DFT results

orthorhombic PbBr2; rVV10; theoretical minimum direct energy gap: 2.99 eV; vs lab value: band gap 4.23 eV (from exciton spectrum)
B2 CsBr, geometry from r2SCAN plus rVV10 nonlocal correlation; r2SCAN0; theoretical minimum direct energy gap: 6.93 eV; vs lab value: band gap 7.3 eV
Sr2SnS3F2 in Pnma, #62; r2SCANh; lattice parameter a: 5.961 Å; b: 18.863 Å; c: 5.971 Å; vs lab value: a = 5.936, b = 18.842, c = 5.949 Å (diffraction, on the paper's own axes)
RbTbSe2 in R-3m, #166; PBE+D3; formation energy per atom: -1.8 eV per atom
Fe2Ge3 in P-4c2, #116; BLYP; lattice parameter a: 5.649 Å; c: 9.294 Å; vs lab value: a = 5.585, c = 8.94 Å
MnP-type CoP; vdW-DF2; formation energy per atom: -0.3 eV per atom; vs lab value: formation enthalpy -146 kJ/mol (298 K)
Ba3InS4Cl in I4/mcm; revTPSS; formation energy per atom: -1.9 eV per atom
cyanospinel K2Zn(CN)4; r2SCAN0; theoretical bandgap: 8.9 eV